Crystal	Space group	System	Method	Remark	Maximum local spin moment [μB]	experiment
CeBr3	P63/m	(10-10) surface, 13.8 Å film	GGA-PBEsol	-	0.988	-
PrBa₂SbO₆	R3̄, No. 148	-	HSE	-	1.883	-
FeLa₂LiO₆	R3̄, No. 148	-	LMBJ	not the ground state	2.416	-
Sr2CoTeO6	P21/c	-	GGA-PBEsol	-	2.498	ordered moment = 2.15 μB (for Co, 2.9 K, neutron powder diffraction)
(101̄0) NiSn₂F₆ surface	P3̄, No. 147	film 5.1 angstroms in thickness	r²SCAN	-	1.747	-
NiCoCuO₄	Imma, No. 74	neutral cobalt monovacancy (V_Co), cell size N_atoms = 28	r2SCAN+rVV10	-	0.501	-
PbSb2O6-type manganese(II) antimonate	-	-	r²SCAN	-	4.490	MnSb2O6 (P321): ordered moment = 4.12 μB (for Mn, 6 K, neutron powder diffraction)
VZr₂Se₆	R3̄, No. 148	-	HSE12s	-	1.873	-